{"compound": "PtPd5As", "space_group": "P4/mmm", "system": "+0.75% biaxial strain in the (001) plane", "method": "PBEsol", "V/N [Å^3/atom]": 15.4}
{"compound": "orthorhombic Sb₄N₆O", "space_group": "Pnnm", "method": "r²SCAN", "V/N [Å^3/atom]": 21.4}
{"compound": "triclinic C₆H₁₂N₂O₈", "space_group": "P1̄", "system": "at 6 GPa", "method": "HSE06+D3", "V/N [Å^3/atom]": 7.0, "lab value": "C6H12N2O8 (P-1) at ambient pressure: volume 8.99 Å³/atom (120 K, diffraction)"}
{"compound": "cubic Ag₇Ge", "space_group": "Fm3̄m", "method": "PBEsol", "V/N [Å^3/atom]": 16.7}
{"compound": "rhombohedral Al₆N₅As", "space_group": "R3", "method": "r2SCAN0", "V/N [Å^3/atom]": 11.8}
{"compound": "Rh4NiAgAl6", "space_group": "C2/m", "method": "SOGGA11", "V/N [Å^3/atom]": 13.9}
{"compound": "tetragonal CaSrF₄", "space_group": "P4/mmm", "method": "PBEsol", "V/N [Å^3/atom]": 14.6}
{"compound": "tetragonal AlAg₂Ti", "space_group": "P4/mmm", "method": "EAM (force field)", "remark": "doubtful: it relaxed to a cell whose proportions differ from the given one's by over 8%", "V/N [Å^3/atom]": 17.2}
{"compound": "tetragonal ULi₄O₅", "space_group": "I4/m", "system": "+2.25% biaxial strain in the (001) plane", "method": "N12", "V/N [Å^3/atom]": 10.1}
{"compound": "monoclinic Cu₃SrBaO₅", "space_group": "Pm", "method": "SevenNet-l3i5 (machine-learned potential)", "V/N [Å^3/atom]": 14.6}
{"compound": "monoclinic Be₂KF₅", "space_group": "C2", "method": "PET-OMAD-S+D3(BJ) (machine-learned potential)", "V/N [Å^3/atom]": 12.7}
{"compound": "Sc8C2N2Se3S", "space_group": "C2/m", "method": "BEEF-vdW", "V/N [Å^3/atom]": 15.8}
{"compound": "V2Ir3Zn", "space_group": "P4/mmm", "method": "r²SCAN", "V/N [Å^3/atom]": 13.8}
{"compound": "Cs2NiTeO6", "space_group": "P-3m1", "system": "at 4 GPa", "method": "r²SCAN", "V/N [Å^3/atom]": 16.6}
{"compound": "tetragonal Cu₂Al₂Rh", "space_group": "P4/m", "system": "-1.5% biaxial strain in the (001) plane", "method": "mBEEF", "remark": "doubtful: it relaxed to a cell whose proportions differ from the given one's by over 8%", "V/N [Å^3/atom]": 12.6}
{"compound": "Cd2Hg2Se3Te", "space_group": "R3m", "method": "PBEsol", "V/N [Å^3/atom]": 30.0}
{"compound": "trigonal Pb₄Ni₃Pt₂", "space_group": "P3m1", "method": "AM05", "V/N [Å^3/atom]": 18.9}
{"compound": "LaPdCuZn", "space_group": "R3m", "method": "r²SCAN", "V/N [Å^3/atom]": 20.0}
{"compound": "tetragonal BiPd₆La", "space_group": "P4/mmm", "method": "OFR2", "V/N [Å^3/atom]": 17.5}
{"compound": "monoclinic NaP₃O₈", "space_group": "C2/m", "method": "TPSS", "V/N [Å^3/atom]": 11.8}
{"compound": "tetragonal SnZn₂SiSb₄", "space_group": "I4̄", "method": "optPBE-vdW", "V/N [Å^3/atom]": 31.0}
{"compound": "cubic PtRuP", "space_group": "F4̄3m", "system": "-1% biaxial strain in the (110) plane", "method": "PET-OMAD-S (machine-learned potential)", "V/N [Å^3/atom]": 14.1}
{"compound": "Sb2Te3", "space_group": "P-3m1", "system": "+2% uniaxial strain along [1-100]", "method": "r2SCAN+D3(BJ)", "V/N [Å^3/atom]": 33.6, "lab value": "unstrained Sb2Te3 (R-3m): volume 31.24 Å³/atom (diffraction)"}
{"compound": "rhombohedral Al₄RhRu₂", "space_group": "R3̄m", "method": "LAK", "V/N [Å^3/atom]": 15.1}